First-principles data

Calculations on the 121Sb Mössbauer spectrum of Y₃SbSe₆ (Cmc2₁, orthorhombic) with r2SCAN+rVV10 yield a Sb isomer shift relative to InSb of -6.80 mm/s, a quadrupole coupling eQV_zz at the Sb site of 1.66 mm/s, an electric field gradient Vzz at Sb of -3.79 ×10²¹ V/m² and an EFG asymmetry parameter η at the Sb site of 0.54.

Calculations on Fe₅Si₃ (Cmmm, orthorhombic) with DFT (r2SCAN) yield an incompressibility of 251 GPa. Experimentally, Fe5Si3 (P63/mcm) has a bulk modulus of 172 GPa (Synchrotron XRD to 96 GPa).

Calculations on CdBiSb (P1̄, triclinic) with hybrid DFT (HSE06) yield a calculated band gap in the presence of spin-orbit coupling of 0.00 eV.

With GW (G0W0 from r2SCAN), we obtain for BiO₂ (C2/c, monoclinic) a calculated band-gap energy of 2.53 eV. In experiments on BiO2 (C2/c), the optical gap is 2.0 eV (monoclinic, powder, UV-Vis diffuse reflectance).